Calculated properties

HSE06 predicts that orthorhombic CaLaCo2Si4 (space group No. 38) has a calculated band gap of 0.00 eV.

In the lab, NiSi2 (Fm-3m) shows a volume of 13.17 Å³/atom (diffraction). r2SCAN gives orthorhombic nickel disilicide (space group No. 58) a volume per atom of 13.4 Å^3/atom.

r2SCAN predicts that hexagonal La2AuHgSi2 (space group No. 187) has an enthalpy of formation of -0.78 eV atom⁻¹.

rev-vdW-DF2 predicts that hexagonal ordered GaSe0.5S0.5 (space group No. 187) has a lowest ω_opt(Γ) (< 0 if imaginary) of 18.14 cm^-1.

PBEsol predicts that rhombohedral MgGe3S2Se2 (space group No. 166) has a volume per atom of 20.1 Å^3/atom.

r²SCAN+rVV10 gives monoclinic Sn2MnSe3S3 (space group No. 8) (+1% biaxial strain in the (001) plane) a d_max from Se to its first coordination shell of 2.674 Å.

HSE06 gives trigonal In6N2P3As (space group No. 156) (remark: doubtful: it includes the strain energy of another functional's geometry) an enthalpy of formation of -0.02 eV atom⁻¹.

HSE03 predicts that tetragonal V5RuGe2 (space group No. 115) (-1.6% uniaxial strain along [100]) has a density of states within about 0.2 eV of the Fermi energy of 0.415 states/eV per atom, an energy difference ΔE with respect to the unstrained lattice of 3.712 meV/atom and a uniaxial stress (tension positive) of -5.849 GPa.

PBEsol gives monoclinic Ti6Si2BC (space group No. 12) (+2% biaxial strain in the (001) plane) a density of states within about 0.2 eV of the Fermi energy of 0.686 states/eV per atom, an energy difference ΔE with respect to the unstrained lattice of 10.10 meV/atom and a mean in-plane normal stress in the tension-positive convention of 5.746 GPa.

PBEsol predicts that rhombohedral Ag2In2SnSb (space group No. 160) has an elastic stiffness constant C33 of 75.49 GPa, an elastic stiffness constant C44 of 12.71 GPa, a Poisson's ratio (Hill) of 0.419, an isotropic aggregate V_P of 3.183 km/s, a polycrystalline transverse sound velocity of 1.187 km/s and a Debye temperature derived from elastic moduli of 138.3 K.

PET-OMAD-S (machine-learned potential) predicts that orthorhombic nickel monogermanide (+3.6% shear strain between [100] and [001]) has an energy difference ΔE with respect to the unstrained lattice of 5.226 meV/atom and a shear stress τ of 3.558 GPa.

HISS predicts that NbRuMo4 (space group Cmmm) has a compression modulus of 286 GPa.

r2SCAN predicts that Hf2W7 (space group P-3m1) (-2% biaxial strain in the (0001) plane) has an a of 4.472 Å, a lattice parameter c of 8.565 Å, a theoretical density of 18.40 g/cm^3, an average nearest-neighbor distance of 2.733 Å, a shortest Hf nearest-neighbour distance of 2.748 Å and a d_max from Hf to its first coordination shell of 3.203 Å.

PET-OMAD-S+D3(BJ) (machine-learned potential) gives monoclinic ordered MoS0.5Se1.5 (space group No. 8) an energy difference ΔE with respect to the P21/m ordered configuration of 0.394 meV/atom.

LDA gives Mg2As2O7 (space group P-1) a directional harmonic mean hole mass ⟨1/m_h*⟩⁻¹ of 3.705 m₀.

r2SCAN predicts that rhombohedral TiRu4NiAl2 (space group No. 166) has an a of 4.219 Å, a lattice parameter c of 20.60 Å, a theoretical density of 8.858 g/cm^3 and an average nearest-neighbor distance of 2.532 Å.

In experiments on unstrained NbSe2 (P-6m2), the volume is 22.24 Å³/atom (diffraction). r²SCAN+rVV10 gives 1T-niobium(IV) selenide (-2.4% uniaxial strain along [11-20]) a volume per atom of 21.7 Å^3/atom.

r2SCAN gives Au3Cu2 (space group P-3m1) (+3.6% uniaxial strain along [11-20]) a strain averaged over the two transverse directions of -1.578 %.

PBEsol predicts that rhombohedral ScRh4Ga3 (space group No. 166) has a density of states within about 0.2 eV of the Fermi energy of 0.304 states/eV per atom, a Voigt–Reuss–Hill shear modulus of 79.99 GPa, an E_Hill of 211.5 GPa, an elastic stiffness constant C11 of 307.8 GPa, an elastic stiffness constant C12 of 149.8 GPa and an elastic stiffness constant C13 of 132.8 GPa.

SCAN gives CoPtCuAl5 (space group P4mm) a magnetization M of 0.10 μB per atom.

HSE06 predicts that rhombohedral Ca2Pd3As (space group No. 166) (remark: doubtful: it includes the strain energy of another functional's geometry) has an enthalpy of formation of -0.89 eV atom⁻¹.

vdW-DF-cx predicts that Ca4ZnSe5 (space group R-3m) has a calculated band gap of 2.12 eV.

PBEsol gives orthorhombic Ti3WAlCo (space group No. 38) an enthalpy of formation of -0.25 eV atom⁻¹.

optB86b-vdW gives Y3RuGa3Ge2 (space group P-62m) a density of states within about 0.2 eV of the Fermi energy of 0.365 states/eV per atom.